First-principles data

* CuAl3As2Se2 in P-4m2: r2SCAN formation energy -0.68 eV per atom
* Sc3Pd2Zn in P4/mmm: r2SCAN+rVV10 (remark: doubtful: it includes the strain energy of another functional's geometry) formation energy -0.76 eV per atom
* wurtzite zinc monosulfide in P6_3mc, (10-10) biaxial strain, ε∥ = +2%, ε⊥ = 0: r2SCAN calculated smallest direct gap 2.528 eV; vs expt.: unstrained ZnS (2H, P63mc): band gap 3.91 eV (2 K, gap at Gamma)
* ilmenite magnesium titanium trioxide, uniaxial strain ∥ [0001]: -3%: rigid-ion Morse (force field) energy relative to the unstrained cell 7.270 meV/atom, uniaxial stress, positive in tension -7.336 GPa
* magnesium monoxide (MgO) in R3m, lattice fixed to that of ZnO: MACE-MPA-0 (machine-learned potential) lowest optical phonon at the zone centre (negative if imaginary) 98.59 cm⁻¹
* Co4CuAgAl2 in Cmmm, (001) biaxial strain, ε∥ = +4.5%, ε⊥ = 0: PBEsol (remark: without LO-TO splitting) highest zone-center phonon 308 cm⁻¹
* HfPdAgIn in F-43m: sX-LDA volume 17.5 Å³ per atom
* CuPt-ordered GaP0.5As0.5, (0001) in-plane biaxial strain of +1%: r2SCAN calculated band gap 1.32 eV; vs expt.: unstrained GaP0.5As0.5 (alloy, F-43m): band gap 2.0 eV (300 K)
* NiSn in P6_3/mmc: HSE06 density of states within about 0.4 eV of the Fermi level 0.387 states/eV per atom
* NiRu3 in C2/m: r2SCAN mean distance from the Ni site to its 12 nearest neighbours 2.630 Å
* CdBeZn2O4 in I-42m: r2SCAN lowest optical phonon at the zone centre (negative if imaginary) 120.1 cm⁻¹
* Ga2AlBSb4 in I-42m: PBEsol hole mass (harmonic mean over directions) 0.106 m_e, shear modulus (Hill average) 37.87 GPa, Young's modulus (Hill average) 94.39 GPa, elastic constant C11 99.70 GPa, elastic constant C12 44.06 GPa
* delafossite copper aluminum dioxide in R-3m: PET-MAD-S 1.6 (machine-learned potential) volume 9.9 Å³ per atom; vs expt.: volume 10.04 Å³/atom (diffraction)
* Au3In in Pmm2, on the lattice of Au3Ag: LDA density of states within about 0.2 eV of the Fermi level 0.340 states/eV per atom, mean Fermi velocity 9.286 10⁵ m/s
* Mo2PdTe3Se3 in R3: rVV10 (remark: doubtful) formation energy -0.12 eV per atom
* Mn2FePt9 in P-3m1: PBEsol transverse speed of sound in a polycrystal 2.400 km/s, elastic Debye temperature 328.3 K
* Co2NiGe2 in R3m, uniaxial strain ∥ [11-20]: -1.6%: SevenNet-l3i5 (machine-learned potential) (remark: without LO-TO splitting) highest zone-center phonon 269 cm⁻¹
* K2MnCl4Br2 in I4/mmm, (001) in-plane biaxial strain of -1.2%: r2SCAN (remark: without LO-TO splitting) highest zone-center phonon 352 cm⁻¹
* CsK2Co3Se6 in C2/m: HSE06 highest zone-centre vibration of the computed cell 293.9 cm⁻¹, energy of mixing from KCoSe2 and CsCoSe2 in the R-3m structure 10.21 meV/atom
* In3AlSb2As2 in R3m, (0001) in-plane biaxial strain of -1.2%: MACE-MPA-0 (machine-learned potential) volume 30.5 Å³ per atom
* HfRu2As2 in I4/mmm: PBEsol lowest optical phonon at the zone centre (negative if imaginary) 47.95 cm⁻¹
* YSc5AlN7 in R3m, uniaxial strain ∥ [1-100]: -3%: PBEsol energy relative to the unstrained cell 11.74 meV/atom, uniaxial stress, positive in tension -11.31 GPa
* Ta2VMoC4 in R3m: PBEsol bulk modulus 336 GPa
* Rb2LiAgThO4 in Cm: HSE12 elastic Debye temperature 230.6 K
* NbIr3 in Pm-3m: PBEsol electron-phonon coupling constant λ 0.217, electrons' mean free path at 300 K 18.94 nm
* CaMgAu2 in P4/mmm, +2.4% shear strain between [100] and [001]: WC density of states within about 0.2 eV of the Fermi level 0.401 states/eV per atom, mean Fermi velocity 8.204 10⁵ m/s
* Ti2PdNi3Al2 in P-4m2: PBEsol formation energy -0.65 eV per atom
* GeP in R3m, on the lattice of SiP: rev-vdW-DF2 density of states within about 0.2 eV of the Fermi level 0.062 states/eV per atom
* SrMgCd2Zn2 in P-3m1: PBEsol resistivity times mean free path, ρλ (along c) 23.82 10⁻¹⁶ Ω m²
* MgGa2PbN4 in I-42m: PBEsol hole mass (harmonic mean over directions) 0.222 m_e, shear modulus (Hill average) 69.38 GPa, Young's modulus (Hill average) 179.2 GPa, elastic constant C11 188.8 GPa, elastic constant C12 119.2 GPa
* BaTiTa2O8 in P-3m1: r2SCAN+rVV10 hole mass (harmonic mean over directions) 2.736 m_e
* YAuGe in P6_3mc: LDA volume 19.8 Å³ per atom; vs expt.: volume 20.52 Å³/atom (diffraction)